Simulation summary

Task: estimate the rev-vdW-DF2 result for L12 PdCu3 (Pm-3m).
Answer: a 3.695 Å
As measured, it has a = 3.662 Å (α', ordered Cu3Au type).

Task: estimate the HSEsol result for yellow-phase CsSnI3.
Answer: volume per atom 43.0 Å³/atom
In the lab, it shows a volume of 43.59 Å³/atom (300 K, diffraction).